| Crystal | Symmetry | Case | Method | Remark | Result | observed |
|---|---|---|---|---|---|---|
| Al2PSb | P3m1 | (11-20) surface, 6.1 Å film | HSE06@PBE | - | electron affinity 4.28 eV | - |
| monoclinic Zn<sub>2</sub>MgCdS<sub>3</sub>Se | Cm | - | GGA-PBEsol | - | hole mass (harmonic mean over directions) 0.401 m_e; highest zone-centre vibration of the computed cell 346.7 cm⁻¹; energy of mixing from CdZn3S3Se and CdMg3S3Se in the R3m structure 5.228 meV/atom | - |
| cubic Li<sub>2</sub>AgIn intermetallic | F-43m | - | BLYP | - | density of states within about 0.4 eV of the Fermi level 0.339 states/eV per atom | - |
| monoclinic RbFeS<sub>2</sub> (rubidium iron sulfide) | C2/c | (001) surface plane, 7.2 Å film | GGA-PBEsol | - | net moment 0.58 μB per atom | - |
| monoclinic Cd<sub>3</sub>Se<sub>2</sub>Te | P2<sub>1</sub> | Sb-on-Se substitution (site 1 of 2), 1 in 8 | LAK | - | calculated widest gap near the Fermi level 0.990 eV; calculated gap between filled and empty levels 0.000 eV | - |
| chalcopyrite cadmium tin arsenide (110) | - | 4.3 Å film | GGA-PBE | - | ionization potential 5.23 eV | - |
| LiBGeO4 | I-4 | - | SevenNet-l3i5 (machine-learned potential) | - | volume 10.4 Å³ per atom | volume = 9.99 Å³/atom (diffraction) |
| cubic tellurium (001) | Pm-3m | 16.0 Å film | GGA-PBE | - | work function 4.62 eV | Te (amorphous): work function = 4.95 eV |
| monoclinic TiGeN<sub>2</sub>O | Cc | - | GGA-PBEsol | doubtful | mean electron mass 2.12 electron masses | - |
| A15 Nb3Sn | Pm-3n | Zr substituting for Nb, 4.17% Zr | r2SCAN meta-GGA | - | lattice constant a 5.316 Å; mean distance from the doped site to its 14 nearest neighbours 3.123 Å; change in volume per atom 0.784 % | - |
| trigonal Au<sub>5</sub>CuSn<sub>6</sub> intermetallic | P-3m1 | (10-10) surface plane, 3.8 Å film | GGA-PBE | - | surface energy 0.46 J/m² | - |
| Cd4Se3S | P-43m | - | GGA-PBEsol | - | volume 27.3 Å³ per atom | - |
| Co2Si-type dinickel germanide (001) | - | 10.9 Å film | GGA-PBE | - | density of states within about 0.2 eV of the Fermi level 0.518 states/eV per atom | - |
| monoclinic In<sub>4</sub>Te<sub>2</sub>SeS | Pm | 2D sheet, 2 layers | r2SCAN+SOC | - | ionization potential 5.52 eV | - |
| hexagonal dihafnium sulfide | P6<sub>3</sub>/mmc | Br-on-S substitution, 1 in 8 | GGA-PBE | - | density of states within about 0.4 eV of the Fermi level 0.501 states/eV per atom | - |
| SnSi3S4Se4 | P1 | - | GGA-PBEsol | - | volume 25.1 Å³ per atom | - |